GaAl2N3 (P3m1), -2% (0001) biaxial strain; DD-r2SCANH; theoretical band gap 4.91 eV; vs experimental value: GaAl2N3 (alloy, P63mc): band gap 4.87 eV (film, optical transmittance and reflectance)
Ga2Al4N5P (P3m1); HSEsol+SOC; theoretical band gap 0.00 eV